DFT results

Ir2CoO6 (C2/c) by r2SCAN -> largest atomic spin magnetic moment 2.590 μ_B
Sr2Mn2O5 (Pbam), +0.75% biaxial strain in the (010) plane by PBE+U (remark: not the ground state) -> largest atomic spin magnetic moment 3.817 μ_B; vs experimental value: Sr2Mn2O5 (Pbam): ordered moment 3.44 μB (for Mn, at 20 K, by neutron diffraction, on a powder)
In2WO6 (P42/mnm), +2% (001) biaxial strain, out-of-plane dimension fixed by PBE -> average distance from each atom to its closest neighbor 2.006 Å, shortest W nearest-neighbour distance 1.937 Å, maximum distance from W to its first-shell neighbors 1.980 Å
Sn2GeSi5 (Pm) by SevenNet-l3i5 (machine-learned potential) -> Debye temperature derived from elastic moduli 326.6 K
LiGaNCl (R3m), on the lattice of LiInNCl by PBE+D3(BJ) -> frequency of the lowest Γ-point optical mode (negative values denote imaginary frequencies) 35.44 cm⁻¹
Li2Co3TaO8 (R-3m) by PBE -> formation enthalpy -1.75 eV atom⁻¹
CsAg2In2As3 (P-4m2), +1.5% biaxial strain in the (001) plane, other dimensions held by PBEsol (remark: without LO-TO splitting) -> maximum zone-center phonon frequency (no LO-TO splitting) 187 cm⁻¹
ZrSn3S8 (R-3m) by B3LYP -> calculated energy gap 1.84 eV